Simulation summary

BaCaW₂O₈ (space group I4̄, tetragonal)
functional: vdW-DF3-opt2
remark: doubtful
CBM effective mass: 2.08 mₑ

CsKPdCl4 (space group Pmmm), -1.5% biaxial strain in the (001) plane
functional: DFT (LDA)
computed minimum direct energy gap: 1.459 eV

BaCa₃Si₈ (space group R32, rhombohedral)
functional: DFT-HSE06
volume per atom: 22.4 A^3/atom

SrCaI₄ (space group P2/m, monoclinic), biaxially strained by -2% in the (100) plane
functional: rev-vdW-DF2
computed minimum direct energy gap: 3.467 eV

LaCu₂Ga₃ (space group P6/mmm, hexagonal), biaxially strained by +0.8% in the (101̄0) plane
functional: AM05
mean density of states in a window of roughly ±0.2 eV centred on E_F: 0.292 states/eV per atom
strain energy E_s: 1.291 meV per atom
mean in-plane stress (negative in compression): 1.490 GPa

In₅AsSb₄ (space group I4̄m2, tetragonal)
functional: DFT-r2SCAN
remark: without LO-TO splitting
highest Γ-point phonon frequency: 197 cm⁻¹

Sr₄PbSe₅ (space group I4/m, tetragonal)
functional: MACE-MPA-0 (machine-learned potential)
volume per atom: 31.1 A^3/atom

chalcopyrite ZnSiAs₂, external pressure of 1.5 GPa
functional: DFT-PBEsol
lattice parameter a: 5.559 Å
c: 10.86 Å
mass per unit volume: 4.815 g cm⁻³
mean nearest-neighbour distance: 2.373 Å
minimum first-shell distance around As: 2.357 Å
largest As–ligand distance in the first coordination shell: 2.421 Å
experimental value: ZnSiAs2 (I-42d) at ambient pressure: a = 5.606, c = 10.886 Å (experimental value quoted from earlier work); ZnSiAs2 (chalcopyrite, I-42d) at ambient pressure: density 4.7 g/cm³

Ta₃CrMo₂Co₃Pt₃ (space group P1̄, triclinic)
functional: DFT-HSE06
remark: doubtful: it relaxed to a cell whose proportions differ from the given one's by over 8%
enthalpy of formation: -0.33 eV/atom

La₂Pt₂Mg (space group C2/m, monoclinic)
functional: DFT-HSE06
mean density of states in a window of roughly ±0.4 eV centred on E_F: 0.524 states/eV per atom

NbCu₂Pt (space group P4/mmm, tetragonal)
functional: DFT-r2SCAN
volume per atom: 14.4 A^3/atom

RaAuSeF (space group P4/nmm, tetragonal), biaxially strained by -1.5% in the (110) plane
functional: DFT-HSE06
lowest ω_opt(Γ) (< 0 if imaginary): -57.98 cm⁻¹

NbPt2 (space group P6/mmm), at 12 GPa
functional: optB88-vdW
computed band gap E_g: 0.00 eV

Rh₃CuNi₄ (space group P4/mmm, tetragonal), constrained to the Rh₃CuAl₄ lattice
functional: SCAN
mean density of states in a window of roughly ±0.2 eV centred on E_F: 0.893 states/eV per atom
spin polarisation of the electronic states near the Fermi level: -72.30 %
maximum site-projected spin moment: 1.156 μB

InN (space group F-43m), +1% uniaxial strain along [110]
functional: HSEsol
computed band gap E_g: 0.36 eV
experimental value: unstrained InN (zincblende, F-43m): band gap 0.61 eV (direct)

In₂AlPSb₂ (space group Cm, monoclinic), external pressure of 1 GPa
functional: LAK
computed band gap E_g: 1.08 eV

CsRbK₂S₂ (space group P4mm, tetragonal)
functional: r2SCAN+D3(BJ)
CBM effective mass: 0.33 mₑ

RbCl₂F (space group P4/mmm, tetragonal)
functional: SCAN
remark: doubtful
harmonic average of the effective mass of holes over crystal directions: 2.313 mₑ

TaNb₃Se₂ (space group P4mm, tetragonal), biaxially strained by +3% in the (001) plane
functional: HSE12s+SOC
computed band gap E_g: 0.00 eV

Sn₆S₅Se (space group P3̄m1, trigonal)
functional: DFT-PBEsol
stiffness matrix element C44: 51.99 GPa
Voigt-Reuss-Hill Poisson ratio ν_VRH: 0.270
longitudinal sound speed in the polycrystalline material: 4.371 km s⁻¹
polycrystalline shear wave velocity: 2.453 km s⁻¹
θ_D from the mean sound velocity: 281.6 K

Mn₄Pd₄Ge (space group I4/mmm, tetragonal)
functional: PBEsol+DMFT
remark: not the ground state
computed band gap E_g: 0.00 eV

Ge₉C (space group R3m, rhombohedral), uniaxial [0001] strain of -1.6%
functional: DFT-r2SCAN
volume per atom: 20.5 A^3/atom

Nb₄InGa (space group C2/m, monoclinic)
functional: DFT-PBEsol
⟨d_NN⟩ (Nb site, 12-fold coordination): 2.965 Å

Hf2RhAl3 (space group R-3m)
functional: DFT (LDA)
volume per atom: 16.1 A^3/atom

Mg₃CdS₄ (space group P4̄3m, cubic), uniaxial [001] strain of -1.5%
functional: PET-OMAD-S (machine-learned potential)
volume per atom: 23.0 A^3/atom

NbW₃ (space group Immm, orthorhombic)
functional: SevenNet-0 (machine-learned potential)
bulk modulus B: 296 GPa

LaRh₂B₂O (space group I4/mmm, tetragonal), [110], [001] shear strain component = +3%
functional: PET-MAD-S 1.6 (machine-learned potential)
lowest ω_opt(Γ) (< 0 if imaginary): 99.99 cm⁻¹

In₃AlP₃Sb (space group Pmm2, orthorhombic), biaxially strained by +3% in the (100) plane
functional: DFT-PBEsol
strain energy E_s: 17.59 meV per atom
mean in-plane stress (negative in compression): 3.459 GPa

BaLaAgS₃ (space group Cmcm, orthorhombic), +3% [001] uniaxial strain, lateral dimensions fixed
functional: vdW-DF-C09
strain energy E_s: 6.527 meV per atom
σ (uniaxial, tension positive): 2.627 GPa

EuMn₂As₂ (space group P3̄m1, trigonal)
functional: vdW-DF-cx+U
remark: not the ground state
mean density of states in a window of roughly ±0.2 eV centred on E_F: 0.711 states/eV per atom
spin polarisation of the electronic states near the Fermi level: 9.29 %
maximum site-projected spin moment: 6.673 μB

ZrFeRhGa (space group F-43m)
functional: DFT-PBEsol
mean density of states in a window of roughly ±0.2 eV centred on E_F: 0.158 states/eV per atom
mean Fermi speed: 2.880 10⁵ m/s

Mg₂ZnS₂Se (space group Cmc2₁, orthorhombic)
functional: PET-OMAD-S+D3(BJ) (machine-learned potential)
volume per atom: 21.8 A^3/atom